SnGe<sub>2</sub>Si<sub>3</sub>C<sub>6</sub> [P-62m, #189] was studied in r²SCAN+rVV10, where its mean atomic volume equals 15.6 A^3/atom.

Within PET-OMat-S (machine-learned potential), MnP-type palladium monosilicide [Pnma, #62] is found to have a mean atomic volume of 15.1 A^3/atom. Experiment gives it a volume of 14.51 Å³/atom (diffraction).

Within PBEsol, In2Ga4P2SbAs3 [P1] is found to have a mean atomic volume of 24.4 A^3/atom.

ZrTi2N3 [Immm] was studied in PET-OMAD-S (machine-learned potential), where its mean atomic volume equals 10.2 A^3/atom.

Within SevenNet-0 (machine-learned potential), ordered Mg<sub>0.6</sub>Zn<sub>0.3</sub>Cd<sub>0.1</sub>O [Pm, #6] is found to have a mean atomic volume of 10.2 A^3/atom.

RuRhAl<sub>2</sub> [P4/mmm, #123] was studied in PBE, where its mean atomic volume equals 13.5 A^3/atom.

Within r²SCAN, molybdenum [Im-3m, #229] is found to have a mean atomic volume of 15.7 A^3/atom. Experiment gives it a volume of 15.57 Å³/atom (diffraction).

NiPtCo2Al8 [P422] was studied in PBE, where its mean atomic volume equals 14.7 A^3/atom.

Within PBE+D3(BJ), NbWSe<sub>4</sub> [Cm, #8] is found to have a mean atomic volume of 20.2 A^3/atom.

Within MACE-MPA-0 (machine-learned potential), AlInN2 [P3m1] is found to have a mean atomic volume of 13.2 A^3/atom.

Within LDA, ordered Na<sub>0.5</sub>Li<sub>0.5</sub>GaTe<sub>2</sub> [I-4, #82] is found to have a mean atomic volume of 31.0 A^3/atom.

AgCuSn [I4/mmm, #139] was studied in PBE, where its mean atomic volume equals 18.9 A^3/atom.

ordered Al<sub>0.5</sub>Ga<sub>0.5</sub>As [P3m1, #156] was studied in GFN1-xTB (tight binding), where its mean atomic volume equals 22.8 A^3/atom.

monoclinic lithium zirconate [C2/c, #15] was studied in PBE, where its mean atomic volume equals 10.4 A^3/atom.

Within r²SCAN, aluminum tantalate [Cmc2<sub>1</sub>, #36] is found to have a mean atomic volume of 11.9 A^3/atom. As measured, AlTaO4 (C2/m) has a volume of 11.73 Å³/atom (diffraction).

Within PET-OMAD-S+D3(BJ) (machine-learned potential), AlInO<sub>3</sub> [P6<sub>3</sub>/mmc, #194] is found to have a mean atomic volume of 10.8 A^3/atom.